Computed values

formula  space group  system  measured  method  remark  result
ReMoO6  P4/mmm  (001) in-plane biaxial strain of +1%  -  CHGNet 0.3.0 (machine-learned potential)  -  strain energy E_s 4.187 meV/atom; mean biaxial stress (tension positive) 4.535 GPa
Cd4Zn4STe7  Cm  -  -  MACE-MPA-0+D3(BJ) (machine-learned potential)  -  heat of formation -0.38 eV/atom
SrGaSnH  P3m1  -  volume 22.59 Å³/atom (diffraction)  r2SCAN  -  cell volume per atom 22.1 Å³ per atom
NaAgClBr  R3m  biaxially strained by +1.5% in the (0001) plane, cell otherwise fixed  -  RPBE  -  strain energy E_s 1.764 meV/atom; mean biaxial stress (tension positive) 0.667 GPa
MgHfZr2  Pmm2  -  -  PET-MAD-S 1.6 (machine-learned potential)  -  cell volume per atom 22.5 Å³ per atom
V2ReRu  Fm-3m  -  -  MS2  without LO-TO splitting  highest phonon wavenumber at q = 0 (without LO–TO splitting) 334 cm^-1
PbSb2O6  P-31m  -  volume 14.49 Å³/atom (diffraction)  PBEsol  -  cell volume per atom 14.7 Å³ per atom
TiWN2  P4/mmm  -  -  PBE  -  average DOS within approximately ±0.2 eV of the Fermi level 0.505 states/eV per atom; average Fermi velocity 6.464 10⁵ m/s
Fe3S4  F-43m  -  Fe3S4 (R-3m): volume 17.13 Å³/atom (diffraction)  PBEsol  -  cell volume per atom 14.1 Å³ per atom
ZnIn2Te4  I-4  at 3 GPa  ZnIn2Te4 (I-4) at ambient pressure: band gap 1.4 eV (indirect, photoconductivity)  HSE06@PBE  -  calculated band-gap energy 1.41 eV
TaRuCN  P3m1  -  -  r2SCAN  -  heat of formation -0.15 eV/atom
BiCoO2S  Pmm2  -  -  SCAN  -  highest spin moment of any atom 2.363 μB
wurtzite LiI  -  biaxially strained by -2.25% in the (0001) plane, cell otherwise fixed  -  PBEsol  -  harmonic average of the effective mass of holes over crystal directions 0.887 mₑ; strain energy E_s 3.778 meV/atom; mean biaxial stress (tension positive) -0.888 GPa
CuAlCr4S8  F-43m  (111) in-plane biaxial strain of +1%  unstrained CuAlCr4S8 (F-43m): ordered moment 2.2 μB (for Cr, 2 K, powder neutron diffraction)  PBEsol  -  highest spin moment of any atom 2.735 μB
Cd3ZnSSe3  R3m  -  -  Stillinger-Weber (force field)  -  cell volume per atom 25.7 Å³ per atom
TiTaWMo  Cmm2  +0.8% biaxial strain in the (010) plane  -  PET-OMAD-S (machine-learned potential)  -  strain energy E_s 1.487 meV/atom; mean biaxial stress (tension positive) 1.830 GPa
Pb2SbVO6  Pmm2  -  -  MACE-MPA-0 (machine-learned potential)  -  bulk modulus 52 GPa
VFe  Pm-3m  -  volume 12.32 Å³/atom (diffraction)  PBEsol  -  cell volume per atom 11.5 Å³ per atom
Mg2SnGeO6  R3  -  -  SevenNet-l3i5 (machine-learned potential)  -  bulk modulus 150 GPa
Mg4SnGeSi2N8  P1  +2.25% axial strain along [100] at fixed cross-section  -  PBEsol  -  calculated E_g (direct) 2.679 eV
HfZr2SiO8  C2/m  -3% uniaxial strain parallel to [100]  -  PBEsol  -  calculated E_g (direct) 2.678 eV
HfZrC2O8  I-4m2  P = 6 GPa  -  PBE  -  calculated band-gap energy 4.46 eV
Sc3In2Al3N8  Cm  (010) in-plane biaxial strain of +2.25%  -  PBE  -  cell volume per atom 11.1 Å³ per atom
InGaSe2  I222  -  -  MACE-MPA-0 (machine-learned potential)  -  heat of formation -0.45 eV/atom
zinc-blende AlSb  -  -  band gap 1.62 eV (300 K)  PBE0  -  calculated band-gap energy 2.40 eV
Al2InGaO6  P-3m1  (0001) in-plane biaxial strain of +1.6%  -  PBE  -  lattice parameter along the a axis 3.243 Å; unit-cell edge length c 11.82 Å; mass per unit volume 5.157 g/cm^3; nearest-neighbor distance averaged over all atoms 1.943 Å; minimum first-shell coordination distance d_min of Ga 2.103 Å; longest Ga bond length in the first coordination shell 2.103 Å
Ge5SiN8  F-43m  -  -  PET-MAD-S 1.6+D3(BJ) (machine-learned potential)  -  Vickers hardness (empirical model) 28.59 GPa; aggregate compressional wave velocity V_P 9.052 km s⁻¹; polycrystalline shear wave velocity 5.487 km s⁻¹; elastic Debye temperature θ_D 852.7 K
RhFe  Pm-3m  lattice parameters set to CoFe values  unstrained RhFe (Pm-3m): ordered moment 3.3 μB (for Fe, in the antiferromagnetic phase, by neutron diffraction)  SCAN  -  average DOS within approximately ±0.2 eV of the Fermi level 0.698 states/eV per atom; average Fermi velocity 3.969 10⁵ m/s; spin polarization ratio near the Fermi energy -79.72 %; highest spin moment of any atom 3.224 μB
HCoO2  Cmcm  -  -  PBEsol  -  heat of formation -1.13 eV/atom
Pt6Si5  P21/m  -2% uniaxial strain parallel to [010]  -  PBEsol  -  cell volume per atom 15.0 Å³ per atom
wurtzite CdTe  P63mc  -  a = 4.57, c = 7.47 Å, density 5.9 g/cm³ (wurtzite, 300 K)  PBEsol  -  lattice parameter along the a axis 4.569 Å; unit-cell edge length c 7.495 Å; mass per unit volume 5.884 g/cm^3; nearest-neighbor distance averaged over all atoms 2.801 Å; minimum first-shell coordination distance d_min of Cd 2.801 Å; longest Cd bond length in the first coordination shell 2.806 Å
AlBNP  P3m1  (0001) in-plane biaxial strain of -2%  -  PET-OMat-S (machine-learned potential)  without LO-TO splitting  highest phonon wavenumber at q = 0 (without LO–TO splitting) 872 cm^-1